PBEsol predicts that Be2TeSe (space group P-4m2) has a calculated band-gap energy of 1.7 eV.
r2SCAN+rVV10 predicts that trigonal AsGaInN (space group P3m1) has a calculated band-gap energy of 0.0 eV.
PBE gives rhombohedral InN2Sc (space group R3m) a calculated band-gap energy of 1.2 eV.
As measured, unstrained AlP (F-43m) has a band gap of 2.45 eV (300 K, indirect absorption edge). HSE06@PBE predicts that zinc blende aluminium phosphide (-1% strain applied along the [111] axis) has a calculated band-gap energy of 2.2 eV.
In the lab, unstrained ZnO (zinc blende, F-43m) shows a band gap of 3.27 eV. GW (G₀W₀@PBE) gives zinc blende ZnO (-2.4% strain applied along the [110] axis) a calculated band-gap energy of 1.8 eV.
In experiments on unstrained AlN (wurtzite, P63mc), the band gap is 6.23 eV (direct). GW (G₀W₀@PBE) predicts that wurtzite aluminum nitride ((0001)-plane biaxial strain: +2%) has a calculated band-gap energy of 5.3 eV.
r²SCAN predicts that cubic AgSn2 (space group Fm-3m) has a calculated band-gap energy of 0.0 eV.
HSE06 predicts that hexagonal AuO2Y (space group P63/mmc) has a calculated band-gap energy of 3.3 eV.
Measurements on BeSe (F-43m) at ambient pressure find a band gap of 4.0 eV. HSE06@PBE predicts that zinc blende beryllium selenide (space group F-43m) (pressure: 3 GPa) has a calculated band-gap energy of 3.4 eV.
In the lab, AgCl (Fm-3m) at ambient pressure shows a band gap of 3.25 eV (indirect). GFN1-xTB (tight binding) predicts that rock salt silver(I) chloride (space group Fm-3m) (pressure: 2 GPa) has a calculated band-gap energy of 1.8 eV.
When unstrained AlAs (zincblende, F-43m) is measured, the band gap is 2.15 eV (300 K, indirect). HSE06@PBE predicts that zinc blende aluminum arsenide (-1.6% strain applied along the [001] axis) has a calculated band-gap energy of 1.9 eV.
r²SCAN predicts that tetragonal CN2Zr3 (space group I4/mmm) has a calculated band-gap energy of 0.0 eV.
HSE06 gives tetragonal GaInLi2Te4 (space group I-4) a calculated band-gap energy of 2.2 eV.
GLLB-SC gives trigonal AlGaSb2 (space group P3m1) a calculated band-gap energy of 0.5 eV.
HSE06@PBE predicts that rhombohedral S2TlY (space group R-3m) has a calculated band-gap energy of 2.0 eV.
Experimentally, unstrained MgO (Fm-3m) has a band gap of 7.8 eV. PBE+D3(BJ) gives cubic magnesia (space group Fm-3m) ([001]–[110] shear strain: +3.38%) a calculated band-gap energy of 4.3 eV.